Calculated properties

| Compound | Symmetry | Case | Functional | Remark | Result | measured |
|---|---|---|---|---|---|---|
| Sn5Au2 | I4/mmm | at 8 GPa | SevenNet-l3i5 (machine-learned potential) | - | atomic volume 22 Å³ per atom | - |
| NaCuO | I4/mmm | - | PW91 | - | atomic volume 16 Å³ per atom | volume 15.27 Å³/atom (diffraction) |
| AlGa2As3 | Imm2 | - | PET-OMAD-S+D3(BJ) (machine-learned potential) | without LO-TO splitting | highest optical phonon frequency at Γ 362 1/cm | - |
| CoV3P4O16 | Pm | - | PBE+U | - | atomic volume 12 Å³ per atom | - |
| Pb3C5 | P3m1 | - | DFT-PBE | - | density of states within about 0.2 eV of the Fermi energy 0.298 states/eV per atom | - |
| ZnHgSeTe | P3m1 | - | PET-OMAD-S+D3(BJ) (machine-learned potential) | - | bulk modulus K 51 GPa | - |
| MoSTe | R3m | at 4 GPa | PBE+D3(BJ) | - | lowest zone-centre optic mode frequency (negative when imaginary) 165.7 1/cm | - |
| Hf2CaSrO6 | P4/mmm | on the lattice of SrPbHf2O6 | DFT-PBEsol | - | theoretical electronic band gap 3.6 eV | - |
| WC-type HfS | - | - | DFT (LDA) | - | atomic volume 16 Å³ per atom | - |
| MgMn | Pm-3m | - | r²SCAN+rVV10 | not the ground state | theoretical electronic band gap 0.0 eV | - |
| MnCl2 | C2/m | -3% biaxial strain in the (001) plane | DFT (LDA) | - | net magnetization 0.0 μB/atom | - |
| AlYN2 | P3m1 | - | DFT-PBEsol | doubtful | hole conductivity effective mass (directional harmonic mean) 1.969 m_0 | - |
| Nb2PdS6 | - | 2D slab, +1% biaxial strain in its plane | rev-vdW-DF2 | - | theoretical electronic band gap 0.0 eV | - |
| PtSnSe4 | - | 2D slab, -1.2% biaxial strain in its plane | DFT-PBE | - | CBM depth below vacuum 4.6 eV | - |
| Ga4Sb3P | P-43m | - | DFT-r2SCAN | - | atomic volume 27 Å³ per atom | - |
| cubic Na3SbSe4 | I-43m | - | DFT-PBE | - | atomic volume 27 Å³ per atom | volume 26.38 Å³/atom (diffraction) |
| rock-salt MgSe | Fm-3m | - | DFT (LDA) | - | theoretical electronic band gap 1.5 eV | MgSe (zincblende, F-43m): band gap 4.0 eV |
| Ge2STe | Cm | +2% biaxial strain in the (001) plane, other dimensions held | DFT-PBEsol | - | E(ε) − E(0) 5.067 meV atom⁻¹; mean biaxial stress (tension positive) 1.897 GPa | - |
| SnTlIn2Ti12 | P-6m2 | +2.25% uniaxial strain along [0001], other dimensions held | PW91 | - | density of states within about 0.4 eV of the Fermi energy 1.252 states/eV per atom | - |
| FeSeO3F | P2_1/c | - | PBE+U | - | unit-cell edge length a 5.076 Å; unit-cell edge length b 5.302 Å; cell parameter along the c axis 12.48 Å; lattice angle β of the conventional cell 105.9 ° | a = 4.956 Å (single crystal, 293 K, single-crystal diffraction, on the paper's own axes) |
| Al12NbTa2Ti | Pmmm | +4.5% shear strain between [010] and [001] | DFT (LDA) | - | theoretical electronic band gap 0.0 eV | - |
| SnSrS2 | P2_1/c | - | SevenNet-0 (machine-learned potential) | - | lowest zone-centre optic mode frequency (negative when imaginary) 25.08 1/cm | - |
| AgCu2Ti3 | Pmmn | - | DFT (LDA) | - | atomic volume 14 Å³ per atom | - |
| Sn2Ge3Se2Te3 | Cm | -1.5% biaxial strain in the (001) plane | DFT-PBEsol | - | E(ε) − E(0) 3.493 meV atom⁻¹; mean biaxial stress (tension positive) -1.340 GPa | - |
| inverse Heusler Mn2NiSi | F-43m | - | DFT-PBEsol | not the ground state | net magnetization 0.9 μB/atom | - |
| Ti2ZrPb3O9 | Pmm2 | +2% biaxial strain in the (001) plane, other dimensions held | DFT-HSE06 | - | theoretical electronic band gap 3.4 eV | - |
| Ru2La2I | P6_3/mmc | - | r²SCAN+rVV10 | - | theoretical electronic band gap 0.0 eV | - |
| SnNiCuIn | Pmm2 | - | DFT-PBEsol | - | theoretical density 8.725 g/cm^3; average nearest-neighbor distance ⟨dNN⟩ 2.601 Å; unit-cell edge length a 3.866 Å; unit-cell edge length b 5.668 Å; cell parameter along the c axis 6.179 Å; ⟨dNN⟩ (In site, 12-fold coordination) 3.000 Å | - |
| KLaHf2O6 | Pmm2 | - | MACE-MPA-0 (machine-learned potential) | - | bulk modulus K 144 GPa | - |
| InCrO3 | R3c | +2% biaxial strain in the (11-20) plane | WC | - | maximum spin magnetic moment on a single atom 2.419 Bohr magnetons | unstrained InCrO3 (Pnma): ordered moment 2.5 μB (for Cr, 1.5 K, neutron powder diffraction) |
| Ge2SbAlSe5 | P3m1 | +1.6% biaxial strain in the (0001) plane, other dimensions held | HSE06@PBE | - | theoretical minimum vertical band gap 0.850 eV | - |
| wurtzite BeTe | P63mc | - | DFT (LDA) | doubtful: it includes the strain energy of another functional's geometry | enthalpy of formation -0.4 eV atom⁻¹ | - |